First-principles data

Task: estimate the vdW-DF2 result for Rh₈Cu [I4/mmm, No. 139].
Answer: average volume per atom 15.2 Å³/atom

Q: What does DFT (PBEsol) give for Ti₃Ge [Pm-3n, No. 223]?
A: The formation energy from the elements is -0.47 eV per atom.

Task: estimate the r2SCAN+SOC result for La₃Ru₂Pb₃ [C2/m, No. 12].
Answer: average volume per atom 26.9 Å³/atom

Q: What does HSE06 hybrid DFT give for Ag₂AuSb₄ [C2/m, No. 12] (ε_biax = +0.5% in the (001) plane)?
A: The density of states within about 0.2 eV of the Fermi energy is 0.421 states/eV per atom.

Task: estimate the r2SCAN meta-GGA result for Li₃NbS₂Se₂ [Cc, No. 9] (Cc ordered phase, 67% dissimilar pairs) (remark: doubtful).
Answer: harmonic mean of the directional hole effective masses 1.980 m_0

Measurements on NiTiO3 (R-3) find a saturation moment per atom of 0.446 μB (in a saturating field, 1.5 K, pulsed-field magnetisation).
Task: estimate the DFT (PBEsol) result for nickel titanate (NiTiO₃) [R32, No. 155] (R32 ordered phase, 88% dissimilar pairs) (remark: not the ground state).
Answer: magnetization M 0.40 μB per atom

Q: What does MN12-SX give for LaAuO₂ [Pnnm, No. 58]?
A: The calculated band gap E_g is 3.45 eV.

As measured, WSe2 (2H, P63/mmc) has a smallest direct gap of 1.73 eV.
Q: What does GW (G0W0 from PBEsol) give for tungsten diselenide (WSe₂) [P-6m2, No. 187]?
A: The calculated direct gap E_g,dir is 2.170 eV.